First-principles data

formula; symmetry; case; theory; V/N [Å³ per atom]; observed
hexagonal BTO; -; +1% uniaxial deformation along [11̄00]; PET-MAD-S 1.6 (machine-learned potential); 13.2; unstrained BaTiO3 (P63/mmc): volume = 13.21 Å³/atom (296 K, diffraction)
cadmium lead zirconium sulfide (CdPbZr₂S₆); Pmm2, No. 25; -; PET-MAD-S 1.6 (machine-learned potential); 26.5; -
t-hafnia; -; +2% isotropic strain within the (001) plane; CHGNet 0.3.0 (machine-learned potential); 11.6; unstrained HfO2 (P21/c): volume = 11.53 Å³/atom (diffraction)
Si₃GeSn₂; F222, No. 22; -; r2SCAN; 20.0; -
ZnGeN₂ (zinc germanium nitride); P3m1, No. 156; -; PBEsol; 11.5; ZnGeN2 (Pna21): volume = 11.40 Å³/atom (diffraction)
B₂NAs; P6̄m2, No. 187; -; LDA; 12.7; -
magnesium zinc aluminum oxide (MgZnAl₄O₈); F4̄3m, No. 216; -2% uniaxial deformation along [001]; MACE-MPA-0 (machine-learned potential); 9.7; -
AlGaAsSb; P3m1, No. 156; +2% isotropic strain within the (0001) plane; MACE-MPA-0+D3(BJ) (machine-learned potential); 26.3; -